W3Mo4 in R3m, #160 | r2SCAN+rVV10 | density of states within about 0.2 eV of the Fermi level: 0.705 states/eV per atom
HfZr3S8 in P-4m2, #115 | GGA-PBE | volume: 21 Å³/atom
PbTiN2 in P4/nmm, #129 | r²SCAN | computed band gap: 0.4 eV
In2Ga6Se5S3 in P3m1, #156, [11-20] axis strained uniaxially by -1.6% | PBE+D3(BJ) | mean electron mass: 0.14 m_e
Li4CaMgSi2 in R3m, -1% biaxial strain in the (0001) plane | GGA-PBEsol | strain normal to the (0001) plane: 1.833 %
BiSbSeTe2 in Cm | PET-OMat-S+D3(BJ) (machine-learned potential) | energy relative to the C2/m order with 56% unlike pairs: 2.086 meV/atom
BaCa2F6 in P-3m1, #164, +1.6% (0001) biaxial strain, out-of-plane dimension fixed | HSE06@PBE | computed smallest direct gap: 8.882 eV
Sn4S7Se in R3m, #160, [1-100] axis strained uniaxially by +1.5% | GGA-PBE | mean transverse strain: -0.324 %
ZrSi7C4Ge4 in P3m1, #156 | GGA-PBE (remark: doubtful: it includes the strain energy of another functional's geometry) | energy of formation: 0.3 eV/atom
InAl5As6 in Pmm2, #25 | vdW-DF-C09 | computed band gap: 1.3 eV
Tl3VSe4 in I-43m, #217 | GGA-PBEsol | lattice constant a: 7.659 Å | density: 7.245 g/cm³ | mean distance to the nearest neighbour: 2.595 Å
YNi2P2 in I4/mmm, #139 | GGA-PBEsol | density: 6.530 g/cm³ | mean distance to the nearest neighbour: 2.386 Å | lattice constant a: 3.829 Å | lattice constant c: 9.305 Å | mean distance from the Y site to its 16 nearest neighbours: 2.977 Å; vs lab value: a = 3.859, c = 9.332 Å (powder)
Mo2SeTe3 in P3m1, #156 | PET-OMat-S (machine-learned potential) (remark: doubtful: it includes the strain energy of another functional's geometry) | energy of formation: -0.4 eV/atom
cubic AlSb, (001) biaxial strain, ε = +1.5% | PBE0@PBE | computed smallest direct gap: 2.840 eV; vs lab value: unstrained AlSb (zincblende, F-43m): smallest direct gap 2.3 eV (295 K, critical point E0, electroreflectance)
Cs2YAgCl6 in Fm-3m, #225, (001) biaxial strain, ε = -2% | PET-OMAD-S (machine-learned potential) | volume: 29 Å³/atom
Al3InP4 in Amm2, #38, [100] axis strained uniaxially by +0.75% | GGA-PBE | longest distance from P to its first shell of neighbours: 2.538 Å | mean transverse strain: -0.191 %
Nb2AsP in Cm, #8 | GGA-PBEsol | energy relative to the Cc order: 5.077 meV/atom
CaCu5-type LaCo5 in P6/mmm, #191, [1-100] axis strained uniaxially by -1% | MACE-MPA-0 (machine-learned potential) | energy relative to the unstrained cell: 0.185 meV/atom | uniaxial stress, positive in tension: -0.464 GPa
PbGe7 in P3m1, +1.2% uniaxial strain along [1-100] | GGA-PBE | mean transverse strain: -0.258 %
WZrN2 in P63/mmc | PET-OMat-S (machine-learned potential) | energy of formation: -0.8 eV/atom
CuYS2 in I-42d, #122 | GGA-PBE | bulk modulus: 60 GPa
Hf2ZrCN2 in C2/m, #12, atomic ordering with C2/m symmetry | r2SCAN+rVV10 | computed band gap: 0.0 eV
In3AlP2As2 in Cm, #8 | r²SCAN (remark: doubtful: it includes the strain energy of another functional's geometry) | energy of formation: -0.5 eV/atom
Sr2ZrSnO6 in P4/mcc, #124 | GGA-PBE | volume: 14 Å³/atom